boron phosphide (P-6m2); rev-vdW-DF2; lowest optical phonon frequency at Γ (imaginary shown as negative) 42.74 1/cm
InSc$_2$N$_3$ (P-3m1); PBEsol; formation enthalpy -1.32 eV/atom
ottemannite Sn2S3 (Pnma), +1% biaxial strain in the (010) plane; rVV10; lattice parameter a 9.117 Å; lattice parameter b 3.843 Å; cell parameter along the c axis 14.21 Å; calculated density 4.452 g cm⁻³; avg. NN distance r$_{NN}$ 2.612 Å; shortest Sn nearest-neighbour distance 2.557 Å; vs experiment: Sn2S3 (Pnma): a = 8.878, b = 3.751, c = 14.02 Å (diffraction, on the paper's own axes); unstrained Sn2S3 (ottemannite, Pnma): density 4.87 g/cm³ (synthetic)
L12 lanthanum tristannide; r2SCAN; cell volume per atom 27.5 Å³ per atom; vs experiment: volume 27.17 Å³/atom (diffraction)
TaVN$_2$ (P3m1), -3% biaxial strain in the (0001) plane, other dimensions held; PBE; avg. NN distance r$_{NN}$ 1.878 Å; shortest Ta nearest-neighbour distance 1.986 Å; longest Ta bond length in the first coordination shell 2.098 Å
zinc-blende GaAs (F-43m), -1.5% biaxial strain in the (001) plane; PBE; cell volume per atom 23.3 Å³ per atom; vs experiment: unstrained GaAs (F-43m): volume 22.59 Å³/atom (diffraction)
molybdenum ditelluride (Pa-3), at 1.5 GPa; LDA; average DOS within approximately ±0.4 eV of the Fermi level 0.986 states/eV per atom; spin polarization around the Fermi energy -20.41 %; maximum atom-resolved spin moment 1.260 Bohr magnetons
Hf$_2$GeSiO$_8$ (I-4); PBEsol; lowest optical phonon frequency at Γ (imaginary shown as negative) 139.5 1/cm
NaMn2InTe4 (I-42m), +4.5% uniaxial strain along [110]; r2SCAN; electron band mass 0.73 m_e
wurtzite ZnO (P63mc), -0.8% biaxial strain in the (0001) plane; SevenNet-l3i5+D3(BJ) (machine-learned potential) (remark: without LO-TO splitting); highest Γ-point phonon frequency 535 1/cm; vs experiment: ZnO (P63mc): highest zone-centre phonon 552 cm⁻¹ (the silent B1 mode, at 10 K, by inelastic neutron scattering, on a single crystal)
In2GeSiO7 (Cm), +2% uniaxial strain along [010], other dimensions held; HSE06@PBE; computed band gap 4.07 eV
YSc2Al2N5 (R3m), +1.5% biaxial strain in the (10-10) plane; PBE (remark: doubtful: the gap is so narrow that the bands may be inverted); electron band mass 0.32 m_e
Ga$_5$AlN$_4$P$_2$ (Cm), +1% biaxial strain in the (001) plane; MS2; energy relative to the unstrained structure 2.021 meV per atom; ⟨σ$_∥$⟩ (tension positive) 2.369 GPa
In$_2$Ga$_2$P$_3$As (Pmm2), +1% uniaxial strain along [100]; PBEsol; lattice parameter a 4.060 Å; lattice parameter b 8.067 Å; cell parameter along the c axis 5.713 Å; calculated density 4.765 g cm⁻³; avg. NN distance r$_{NN}$ 2.431 Å; shortest Ga nearest-neighbour distance 2.374 Å
CdIn$_4$As$_4$S (R3m), +1.5% biaxial strain in the (10-10) plane; r2SCAN; cell volume per atom 28.5 Å³ per atom
CdHgBr$_4$, isolated sheet, +3.2% uniaxial strain in its plane, at right angles to a shortest lattice vector, other dimensions held; PBE; EA 4.99 eV
GeSi$_{13}$ (R3m), +3.6% biaxial strain in the (0001) plane; PBEsol; strain along the (0001) plane normal -1.478 %
NiCuAl$_2$ (P-6m2); PBE (remark: without LO-TO splitting); highest Γ-point phonon frequency 336 1/cm
NiSi2 (Fm-3m); PET-OMat-S (machine-learned potential); polycrystalline shear modulus in the Voigt-Reuss-Hill approximation 39.22 GPa; Young's modulus (Voigt–Reuss–Hill average) 107.7 GPa; second-order elastic constant C$_{11}$ 178.3 GPa; second-order elastic constant C$_{12}$ 122.8 GPa; second-order elastic constant C$_{44}$ 49.44 GPa
KAg$_2$PS$_4$ (I-42m); MACE-MPA-0 (machine-learned potential); lowest optical phonon frequency at Γ (imaginary shown as negative) 20.67 1/cm
ZnNiC$_2$O$_6$ (R-3); PBE; hole conductivity effective mass (directional harmonic mean) 2.095 m_e; maximum atom-resolved spin moment 1.601 Bohr magnetons
ZrGeSi4N8 (Pm), -3.6% biaxial strain in the (001) plane; MACE-MPA-0 (machine-learned potential); cell volume per atom 11.5 Å³ per atom
In$_4$Ga$_4$SSe$_7$ (P3m1); r2SCAN+D3(BJ); cell volume per atom 26.6 Å³ per atom
LaBi$_3$O$_8$ (Cm), +4.5% biaxial strain in the (100) plane; MACE-MPA-0 (machine-learned potential); energy relative to the unstrained structure 28.70 meV per atom; ⟨σ$_∥$⟩ (tension positive) 5.615 GPa